Computed values

Compound, Space group, System, Theory, Remark, Result, measured
In3GaAl2N6, "P3m1, #156", "zinc-for-indium substitution (Zn_In) (site 3 of 3), 1 out of 9", LDA, doubtful, net spin moment of the cell 0.188 μB; largest spin moment on one atom 0.043 μB, -
Hf2VC3, "Immm, #71", -, optB88-vdW, -, calculated band gap 0.00 eV, -
BaSrZrTiO6, "I-4, #82", -, rigid-ion Morse (force field), doubtful, bulk modulus 171 GPa, -
Ga7AsSb6, "Cm, #8", -, revPBE, doubtful, density of states within about 0.4 eV of the Fermi level 0.028 states/eV per atom, -
ZrSiS (zirconium silicon sulfide), "P4/nmm, #129", "neutral sulfur vacancy defect (Vac_S), 24-atom simulation cell, with respect to the elemental phases", PET-OMat-S+D3(BJ) (machine-learned potential), -, formation energy 4.04 eV, -
VCoSi (010), "Pnma, #62", t_film = 5.3 Å, r²SCAN, -, density of states within about 0.2 eV of the Fermi level 1.274 states/eV per atom, -
CoNi3B2, Fmm2, -, WC, doubtful: it includes the strain energy of another functional's geometry, formation energy -0.35 eV/atom, -
Ga3P2As, "P1, #1", -, GGA-PBEsol, -, lattice constant a 3.886 Å; lattice constant b 6.399 Å; lattice constant c 10.27 Å, -
Hf2SiAs3, P-4m2, "Zr substituting for Hf, 12.5% Zr", r²SCAN, -, density of states within about 0.4 eV of the Fermi level 0.281 states/eV per atom, -
2H-tantalum disulphide, "P6_3/mmc, #194", "2D form, N = 2 layers", PBE+D3(BJ), -, mean distance to the nearest neighbour 2.468 Å; height between the outermost atoms 9.032 Å; mean spacing of the layers 5.891 Å, -
Ti2ZrCN2, I4mm, "(110) surface, 4.4 Å film", GGA-PBEsol, -, surface energy 1.71 J/m2, -
Ni2CuAl3 (010), "Cmmm, #65", t_film = 6.1 Å, GGA-PBE, doubtful: it includes the strain energy of another functional's geometry, surface energy 1.46 J/m2, -
InAl2P2As (100), "Imm2, #44", t_film = 8.0 Å, GGA-PBEsol, -, ionization potential 5.45 eV, -
ZrNiGe2 (100), "Pmn2_1, #31", t_film = 3.9 Å, r²SCAN, doubtful, density of states within about 0.2 eV of the Fermi level 0.375 states/eV per atom, -
In4BrClI2, "Cm, #8", -, PET-OMat-S (machine-learned potential), -, shear modulus (Hill average) 4.60 GPa; Young's modulus (Hill average) 12.05 GPa; highest zone-centre vibration of the computed cell 112.1 cm⁻¹; energy of mixing from In2ClI and In2BrI in the C2/m structure 1.630 meV/atom; Poisson's ratio (Hill average) 0.309; longitudinal speed of sound in a polycrystal 1.876 km/s, -
TiGeSi (001), "P2/c, #13", t_film = 8.6 Å, r²SCAN, -, density of states within about 0.2 eV of the Fermi level 0.629 states/eV per atom, -
AlGaAs2, P3m1, -, r²SCAN, -, highest zone-centre vibration of the computed cell 359.9 cm⁻¹, -
Hf3VSe8, -, "arsenic-for-selenium substitution (As_Se) (next to 3 Hf) in a sheet, with 12.5% arsenic", optB88-vdW, -, density of states within about 0.4 eV of the Fermi level 0.450 states/eV per atom; spin polarisation near the Fermi level 41.58 %; net spin moment of the cell 0.940 μB; largest spin moment on one atom 1.189 μB, -
BiSbSeTe2, "P2/m, #10", -, PBE+D3, -, calculated gap between filled and empty levels 0.070 eV, -
SrNi2As2, -, "(101)-cut slab, ≈8-Å-thick layer, indices in the ordered crystal's lattice basis", PW91, -, work function 4.41 eV, -
Ba3SrCa2Mo2O12, P-4m2, -, PET-OMAD-S (machine-learned potential), doubtful: the cell and its end members may not have kept one structure, energy of mixing from Ba2CaMoO6 and Sr2CaMoO6 in the Fm-3m structure 0.952 meV/atom, -
Sb2SeTe2, "R3m, #160", -, MACE-MPA-0+D3(BJ) (machine-learned potential), -, volume 29.5 Å³/atom, "Sb2SeTe2 (R-3m): volume = 30.32 Å³/atom (302 K, diffraction)"
NaLiCl2, "P4/mmm, #123", -, PET-OMat-S (machine-learned potential), -, volume 20.4 Å³/atom, -
A15 Ta3Au, "Pm-3n, #223", -, r²SCAN, -, longitudinal speed of sound in a polycrystal 4.302 km/s; transverse speed of sound in a polycrystal 2.130 km/s; elastic Debye temperature 273.1 K, -